DFT results

Experiment gives unstrained Ta2NiS5 (orthorhombic layered, Cmcm) a highest zone-centre phonon of 392.6 cm⁻¹ (single crystal, Raman spectroscopy). PET-OMAD-S+D3(BJ) (machine-learned potential) predicts that Ta2NiS5 in Cmcm (-0.5% (010) biaxial strain) (remark: without LO-TO splitting) has a highest zone-center phonon frequency of 415 cm-1.
mBJ predicts that SnSiO4 in C2221 (remark: doubtful) has a hole mass (harmonic mean over directions) of 5.491 m_e.
Experimentally, MgGeN2 (Pna21) has a band gap of 4.28 eV (film, optical transmittance). DFT (LDA) gives MgGeN2 in R-3m a theoretical band gap of 2.26 eV.
revPBE+D3(BJ) predicts that hcp Ag in P63/mmc (-2% biaxial strain in the (0001) plane) (remark: doubtful) has an energy relative to the unstrained cell of 10.40 meV/atom.
As measured, unstrained BeSe (F-43m) has a band gap of 4.2 eV. HSE06@PBE predicts that B3 BeSe (ε_[110] = -2%, uniaxial) has a theoretical band gap of 3.24 eV.
Experiment gives HfO2 (P21/c) a formation enthalpy of -1144.7 kJ/mol (monoclinic, 298 K). DFT (PBEsol) gives monoclinic HfO2 a formation energy of -3.65 eV/atom.
PET-OMAD-S (machine-learned potential) predicts that ScInGaN3 in Cm (-1.6% (100) biaxial strain) has a volume of 13.4 Å³/atom.
In the lab, unstrained HgSe (F-43m) shows a = 6.08 Å. In the lab, unstrained HgSe (tiemannite, F-43m) shows a density of 8.239 g/cm³ (calculated from X-ray cell). DFT (PBE) gives zinc-blende HgSe (-2.4% (111) biaxial strain) a lattice constant a of 6.204 Å, a density of 7.788 g/cm³, a mean distance to the nearest neighbour of 2.687 Å, a shortest distance from Hg to its first shell of neighbours of 2.687 Å, a longest distance from Hg to its first shell of neighbours of 2.688 Å and a strain normal to the (111) plane of 2.017 %.